DFT results

hexagonal dilithium peroxide in P63/mmc, +1.6% uniaxial strain along [11-20] | PBE | length of lattice vector c: 7.675 Å | density ρ: 2.274 g cm⁻³ | average nearest-neighbor distance: 1.803 Å | d_min(O–first shell): 1.549 Å | maximum first-shell bond length around oxygen: 1.549 Å | mean ε_trans: -0.303 %; vs measured: unstrained LiO (P63/mmc): a = 3.142, c = 7.65 Å (experimental geometry quoted from Föppl); unstrained LiO (hexagonal, P63/mmc): density 2.31 g/cm³ (298 K)
SnHf3O8 in P3m1, -3% biaxial strain in the (10-10) plane | PBEsol | length of lattice vector c: 9.982 Å | density ρ: 3.735 g cm⁻³ | average nearest-neighbor distance: 1.917 Å | d_min(Hf–first shell): 1.903 Å | maximum first-shell bond length around hafnium: 1.939 Å | relative change in the (10-10) interplanar spacing: 4.270 %